Simulation summary

Zr6NiTe2 (P-62m), under biaxial strain of +1.2% in the (0001) plane | SevenNet-0 (machine-learned potential) | E_strain: 2.689 meV/atom | mean in-plane normal stress in the tension-positive convention: 1.661 GPa
A-type lanthana, 3 GPa | GGA-PBEsol (remark: without LO-TO splitting) | maximum zone-center phonon frequency (no LO-TO splitting): 448 cm^-1; vs measured: La2O3 (P-3m1) at ambient pressure: highest zone-centre phonon 408 cm⁻¹ (single crystal, Raman spectroscopy)
LuGaO3 (P63/mmc), [1-100] axis strained uniaxially by -3.6% | PBE0@PBE | calculated Eg: 5.26 eV
zirconium orthosilicate (F-43m) | PET-MAD-S 1.6 (machine-learned potential) | V/N: 23.2 Å³/atom; vs measured: ZrSiO4 (I41/amd): volume 10.90 Å³/atom (diffraction)
Ag4OS (P-43m) | MACE-MPA-0 (machine-learned potential) | Hill shear modulus: 5.19 GPa | VRH Young's modulus: 15.10 GPa | C11: 58.86 GPa | C12: 51.75 GPa | C44: 6.70 GPa
MoAl (R-3m) | revPBE | electronic DOS in a window of about ±0.2 eV centered on the Fermi energy: 0.650 states/eV per atom | average vF: 5.693 10⁵ m/s
Hf2NbTiO8 (P-42m), -1.5% biaxial strain in the (001) plane | LDA | calculated Eg: 0.00 eV
antimony(III) telluride (R-3m), 4 GPa | LDA | calculated Eg: 0.00 eV; vs measured: Sb2Te3 (tetradymite, R-3m) at ambient pressure: band gap 0.3 eV (298 K)
Ti5NiGe3Si3 (Imm2) | SevenNet-l3i5 (machine-learned potential) (remark: doubtful: it relaxed to a cell whose proportions differ from the given one's by over 8%) | V/N: 14.7 Å³/atom
MgZnO2 (P-4m2), +2.4% biaxial strain in the (001) plane | HSE06@PBE | calculated Eg: 3.54 eV; vs measured: Mg0.5Zn0.5O (alloy): band gap 4.5 eV (film)
AsF5 (I4/m), +1.6% biaxial strain in the (001) plane | PBE+D3(BJ) | c-axis length: 3.852 Å | density: 3.324 g/cm3 | average distance from each atom to its closest neighbor: 1.762 Å | shortest As nearest-neighbour distance: 1.729 Å | longest As–X distance (X = first-shell neighbor): 1.926 Å | perpendicular strain ε⊥ along the (001) normal: -0.094 %
nickel monoaluminide (Amm2), starting from the Pm structure | r²SCAN | electronic DOS in a window of about ±0.2 eV centered on the Fermi energy: 0.493 states/eV per atom